Formula & Symmetry & System & expt. & Method & Remark & Result \\
\hline
hexagonal GaNiZr & #194 & - & - & revTPSS & - & DOS within ~0.2 eV of E$_{F}$ 0.975 states/eV per atom \\
monoclinic ordered WTe$_{1.75}$Se$_{0.25}$ & #8 & - & - & rev-vdW-DF2 & - & formation energy -0.11 eV atom⁻¹ \\
orthorhombic CuK$_{2}$C$_{2}$O$_{6}$ & #43 & under an applied pressure of 6 GPa & - & r²SCAN & - & d$_{max}$ from O to its first coordination shell 1.307 angstrom; relative change in volume ΔV/V$_{0}$ -13.14 % \\
monoclinic MoV$_{2}$SrO$_{8}$ & #12 & -1.5% isotropic strain within the (010) plane & - & r²SCAN & - & d$_{max}$ from Mo to its first coordination shell 1.982 angstrom; strain perpendicular to the (010) plane 1.609 % \\
Ru5Co & Cmmm & - & - & PBEsol & - & V/N 12.8 Å^3/atom \\
B2 AlRu & - & -0.8% isotropic strain within the (110) plane & unstrained AlRu (Pm-3m): band gap 0 eV (metallic, no gap) & HISS+SOC & - & theoretical bandgap 0.00 eV \\
tetragonal Ni$_{4}$PtFeMn$_{4}$ & #99 & - & - & PBEsol & - & V/N 12.1 Å^3/atom \\
hematophanite (Fe$_{3}$Pb$_{4}$O$_{8}$Cl) & - & under an applied pressure of 3 GPa & - & HSE06 & - & magnetic moment 0.94 μB/atom \\
Ta4MgC2As & P-6m2 & - & - & PBEsol & - & V/N 14.7 Å^3/atom \\
FeCoPd6 & P4/mmm & -2.25% biaxial strain in the (001) plane & - & r²SCAN & - & DOS within ~0.2 eV of E$_{F}$ 0.691 states/eV per atom; spin polarisation near the Fermi level -49.65 %; max. atomic spin moment m$_{s}$ 3.572 Bohr magnetons; orbital magnetic moment of the most magnetic element 0.052 Bohr magnetons; elastic strain energy 9.775 meV/atom; avg. in-plane stress (+ = tension) -4.982 GPa \\
monoclinic BiO$_{2}$ & #15 & +3% isotropic strain within the (001) plane & unstrained BiO2 (C2/c): optical gap 2.0 eV (at an unstated temperature) & LDA & - & theoretical min. direct gap 0.954 eV \\
NdNi4Cu & Cmmm & -1.5% biaxial strain in the (001) plane & - & PBEsol & doubtful: the run may have ended in a false, metastable or unconverged electronic or spin state & DOS within ~0.2 eV of E$_{F}$ 1.857 states/eV per atom; spin polarisation near the Fermi level 66.51 %; elastic strain energy -6.586 meV/atom \\
monoclinic SeOCl$_{2}$ & #11 & under an applied pressure of 2 GPa & - & HSE06+BSE & - & E$_{b}$^exc of the direct-exciton ground state 1.209 eV; excitation energy of the lowest-lying bright excitonic state 2.905 eV; strong optical absorption onset E$_{onset}$ at 10 μm⁻¹ 2.829 eV; reflectivity R(λ = 589 nm) 15.06 %; n(589 nm) 2.268 \\
O1-NiO$_{2}$ & #164 & - & - & HSE06+D3 & - & lattice constant a 2.761 angstrom; density 4.978 g/cm^3; avg. NN distance r$_{NN}$ 1.846 angstrom; shortest O–neighbor distance in the first coordination shell 1.846 angstrom; d$_{max}$ from O to its first coordination shell 1.846 angstrom \\
cubic CoMn$_{2}$Ge & #216 & under an applied pressure of 16 GPa & - & r²SCAN & doubtful & V/N 11.0 Å^3/atom \\
orthorhombic Ag$_{3}$AsS$_{4}$ & #31 & +1% isotropic strain within the (100) plane & Ag3AsS4 (Pmn21): a = 7.801, b = 6.973, c = 6.567 Å (diffraction, on the paper's own axes) & HSE06 & - & lattice constant a 7.821 angstrom; b-axis lattice constant 7.060 angstrom; c 6.722 angstrom; density 4.714 g/cm^3; avg. NN distance r$_{NN}$ 2.325 angstrom; shortest Ag–neighbor distance in the first coordination shell 2.553 angstrom \\